First-principles data

crystal  symmetry  system  lab value  method  calculated VBM–CBM gap [eV]
3R-WS2  -  -  optical gap 2.07 eV (3R)  r²SCAN+D3(BJ)  1.2
half-Heusler MgNiSb  F-43m  -  -  PBEsol  0.0
TiZnGa  P-6m2  -  -  HSEsol  0.0
Zr3S2Se4  R3  +2% uniaxial strain along [0001]  -  MN12-L  1.1
GeSi6C  R3m  -  -  HSEsol  0.0
ordered Hg0.25Mg0.75S0.5Te0.5  P3m1  -  -  LDA  0.5
BiSbTe2Cl2  Pm  -  -  HSE06+D3  1.8
AgIrS2  R3m  on the lattice of KIrS2  -  HSE06  1.1
ordered K0.5Na0.5AgC2N2  P2/m  at 8 GPa  -  PBE0  4.2
CrNi5  P4/mmm  -  -  r²SCAN+rVV10  0.0
Hf3BN2  Immm  -2.25% biaxial strain in the (001) plane  -  HSE03  0.0
Sc4TiVNi6  C2/m  -  -  HISS  0.0
CaGeO3 perovskite  Pnma  -2.25% biaxial strain in the (100) plane, other dimensions held  -  HISS  5.5
Ga3AlBP5  R3m  -  -  HISS+SOC  2.0
As2S2Se  R-3m  -  As2S2Se (amorphous): optical gap 1.79 eV (298 K, photon energy where absorption coefficient is about 8 cm-1, optical transmission)  ωB97X  5.9
Sn3Ge3Se2Te4  Cm  -  -  HSE06  0.5
Be2CdZn2S5  R3m  +3% biaxial strain in the (11-20) plane  -  HSE06  2.8
AgGaTe2  I-42d  -  band gap 1.35 eV (chalcopyrite)  WC  0.2
Ti2N2O  I4/mmm  on the lattice of Zr2N2O  -  HSE06  1.9
ordered Ga0.2In0.8N  Imm2  -  Ga0.2In0.8N (alloy, P63mc): band gap 0.98 eV (film, 10 K, photoluminescence)  HSE06  0.8
ordered In0.5Al0.5BN2  Pm  -  -  evGW@r²SCAN  3.9
MgSnAsSb  R3m  -  -  HSE06  0.6
NbMoCo6  P4/mmm  -  -  PBEsol  0.0
Ta2Co  I4/mcm  -2% biaxial strain in the (110) plane  unstrained Ta2Co (C16, I4/mcm): band gap 0 eV (a metal, no gap)  MS0  0.0